First-principles data

At the r²SCAN level, trigonal CdZn<sub>3</sub>Se<sub>3</sub>Te (P3m1) shows a volume of 25.6 Å³/atom. According to TPSS, triclinic LiAgPbSnS<sub>2</sub>Se<sub>2</sub> (P1) has a volume of 25.1 Å³/atom. According to GGA-PBEsol, In5GaP5Bi (Pmm2) has a volume of 26.2 Å³/atom. According to PET-MAD-S 1.6 (machine-learned potential), hexagonal Be<sub>2</sub>Ti (P6/mmm) has a volume of 11.4 Å³/atom. At the r²SCAN level, tetragonal ordered Al<sub>0.5</sub>In<sub>0.5</sub>O (I4mm) (-2% uniaxial strain parallel to [110]) shows a volume of 14.8 Å³/atom. According to GGA-PBEsol, cubic Cs<sub>2</sub>LiAlCl<sub>6</sub> (Fm-3m) (P = 1 GPa) has a volume of 23.9 Å³/atom. According to GGA-PBEsol, orthorhombic Mn<sub>5</sub>Si (Cmmm) (P = 6 GPa) has a volume of 10.4 Å³/atom. According to PET-MAD-S 1.6 (machine-learned potential), cristobalite-type boron arsenate (-1.2% isotropic strain within the (110) plane) has a volume of 11.3 Å³/atom. Experimentally, unstrained BAsO4 (I-4) has a volume of 11.26 Å³/atom (diffraction). At the GGA-PBEsol level, tetragonal TaPt<sub>6</sub>Al (P4/mmm) shows a volume of 15.0 Å³/atom. According to SevenNet-0 (machine-learned potential), tetragonal AgSnSeF (P4/nmm) has a volume of 20.6 Å³/atom. At the r²SCAN+rVV10 level, hexagonal SnCdSeTe (P6<sub>3</sub>mc) shows a volume of 33.0 Å³/atom. According to r²SCAN, orthorhombic Cs<sub>3</sub>KCu<sub>3</sub>Ag (Pmm2) has a volume of 37.9 Å³/atom.